Simulation summary

[HSE06] CoSnCl6 (space group R-3): theoretical band gap Eg = 3.15 eV
[HSE06] dimanganese nitride (Mn2N) (space group Pnnm, No. 58): theoretical band gap Eg = 0.00 eV
[HSE06] Ca4MgTe5 (space group Immm): theoretical band gap Eg = 2.39 eV
[HSE06] TiMo2Ru3 (space group P4/mmm, No. 123), in the TiTa2Ru3 lattice: theoretical band gap Eg = 0.00 eV
[HSE12s] ZrPdGeSi (space group Pmn21): theoretical band gap Eg = 0.00 eV
[DD-r2SCANH] RbY2AgS4 (space group P-6m2): theoretical band gap Eg = 3.78 eV
[HSE06] W6PtAg (space group Pm-3): theoretical band gap Eg = 0.00 eV
[HSE06] Sr3CaO4 (space group Pm-3m, No. 221), +0.5% uniaxial strain parallel to [001]: theoretical band gap Eg = 4.83 eV
[HSE06] Ga4PAs2Sb (space group Pmm2, No. 25): theoretical band gap Eg = 1.04 eV
[PBEsol] Rb2AuCuSe2 (space group C2/m, No. 12), -1% uniaxial strain parallel to [001]: theoretical band gap Eg = 1.27 eV
[HSE06] Cd4ZnS2Te3 (space group R3m, No. 160): theoretical band gap Eg = 0.98 eV
[evGW0@r2SCAN] GaIn4As5 (space group Imm2, No. 44): theoretical band gap Eg = 0.48 eV [measured: In0.8Ga0.2As (alloy, zinc blende, F-43m): band gap 0.55 eV (film, 77 K, photoluminescence)]